First-principles data

orthorhombic FePbGe [Ima2, no. 46] by PBEsol -> DOS within ~0.4 eV of E_F 0.683 states/eV per atom, spin polarisation near the Fermi level -27.93 %, largest atomic spin magnetic moment 1.796 μB
monoclinic La4SeS3O4 [Cm, no. 8], at 6 GPa by PBEsol -> calculated smallest direct gap 1.757 eV
trigonal LiHf2Cl6 [P-31m, no. 162] by WC+SOC -> DOS within ~0.2 eV of E_F 0.780 states/eV per atom
monoclinic Ba2GeO2S2 [P21/m, no. 11] by GW (G0W0 from r2SCAN) -> calculated VBM–CBM gap 4.77 eV
Zr2TiVS8 [P-3m1] by SCAN -> largest atomic spin magnetic moment 1.241 μB
triclinic C14H4O12 [P-1, no. 2] by r2SCAN+D3(BJ) -> theoretical density 1.974 g/cm³, ⟨d_NN⟩ 1.272 angstrom, length of lattice vector a 5.053 angstrom, unit-cell parameter b 6.353 angstrom, lattice constant c 10.28 angstrom, mean O-site bond distance (CN = 2) 1.382 angstrom
orthorhombic SnSiGe2 [Pmm2, no. 25] by r²SCAN -> length of lattice vector a 4.124 angstrom, unit-cell parameter b 4.124 angstrom, lattice constant c 11.73 angstrom, theoretical density 4.862 g/cm³, ⟨d_NN⟩ 2.490 angstrom
hexagonal Co3Ni [P-6m2, no. 187] by PBEsol -> DOS within ~0.2 eV of E_F 0.982 states/eV per atom, average v_F 3.000 10⁵ m/s, spin polarisation near the Fermi level -68.59 %, largest atomic spin magnetic moment 1.618 μB, E_MCA (positive: easy axis, negative: easy plane) 0.016 meV/atom, magnetocrystalline anisotropy energy density (positive for an easy axis) 0.253 MJ/m³
tetragonal Ba4Mg3Al [P4/mmm, no. 123] by r²SCAN -> theoretical density 3.348 g/cm³, ⟨d_NN⟩ 3.711 angstrom, length of lattice vector a 4.285 angstrom, lattice constant c 17.54 angstrom, mean Al-site bond distance (CN = 8) 3.609 angstrom
rhombohedral SrSnHf2O6 [R3, no. 146] by LDA+U -> orientationally averaged effective hole mass (harmonic average) 1.196 m₀
trigonal Sc3As2Se [P-3m1, no. 164], +1.5% uniaxial strain along [11-20] by SCAN -> mean atomic volume 20.6 Å3/atom
orthorhombic Bi2Se3 [Pnma], +0.75% shear strain between [010] and [001] by r2SCAN+D4 -> calculated VBM–CBM gap 1.27 eV; vs expt.: unstrained Bi2Se3 (R-3m): band gap 0.3 eV (298 K)
CaMg2BN3 [I4/mmm] by PBEsol -> Debye temperature (elastic) 556.7 K
Ru3NiCo3 [R3m] by r²SCAN (remark: doubtful) -> formation energy from the elements 0.19 eV atom⁻¹
orthorhombic manganese tetraboride [Immm, no. 71] by PBEsol -> mean atomic volume 7.2 Å3/atom; vs expt.: MnB4 (C2/m): volume 7.33 Å³/atom (diffraction)
trigonal Ni2Pd2In5Bi [P3m1, no. 156] by HSE06 -> formation energy from the elements -0.36 eV atom⁻¹